Task: estimate the DFT-r2SCAN result for triclinic CsSe3 (P-1) (+1.6% uniaxial strain along [001]).
Answer: calculated band gap 1.20 eV

Q: What does PET-OMat-S (machine-learned potential) give for tetragonal Zr2Ta3NbN2 (P4mm) (remark: without LO-TO splitting)?
A: The ω_max(Γ) is 546 cm^-1.

Task: estimate the DFT-HSE06 result for tetragonal Ni2GeSi (P4/nmm).
Answer: calculated band gap 0.00 eV

Task: estimate the DFT-r2SCAN result for orthorhombic cesium lead tribromide (-0.5% biaxial strain in the (010) plane).
Answer: maximum first-shell Pb–neighbour separation r_max 3.231 Å and out-of-plane strain ε⊥ for the (010) orientation 0.419 %

Q: What does DFT-HSE06 give for rock-salt tin monotelluride (-1.6% uniaxial strain along [001])?
A: The calculated band gap is 0.16 eV.
Experimentally, unstrained SnTe (rock-salt, Fm-3m) has a band gap of 0.3 eV (0 K, direct).

Task: estimate the DFT-HSE06 result for hexagonal Mn2Ge (P63/mmc) (spins alternating (11-20) planes).
Answer: magnetic moment per atom 0.00 μ_B/atom

Task: estimate the r²SCAN+SOC result for tetragonal Ti3Pd5 (P4/mmm) (at 10 GPa).
Answer: mean atomic volume 14.6 A^3/atom

Q: What does PET-OMat-S (machine-learned potential) give for tetragonal Ti4Ni5Ga (P4/mmm)?
A: The incompressibility is 153 GPa.

Q: What does rev-vdW-DF2 give for orthorhombic BiN2F5 (Immm) (+3% biaxial strain in the (100) plane, other dimensions held)?
A: The strain energy Es is -0.777 meV per atom and the direction-averaged in-plane stress σip (positive for tension) is 0.410 GPa.

Task: estimate the HSE06+D3 result for orthorhombic elemental fluorine (Fmmm).
Answer: me* 1.59 m0

Q: What does BEEF-vdW give for orthorhombic Au2Ag6Sb (Immm)?
A: The enthalpy of formation is 0.00 eV atom⁻¹.

Task: estimate the rVV10 result for trigonal silicon(IV) selenide (P-3m1) (+2.25% biaxial strain in the (0001) plane).
Answer: mean atomic volume 23.0 A^3/atom
When unstrained SiSe2 (Ibam) is measured, the volume is 28.25 Å³/atom (diffraction).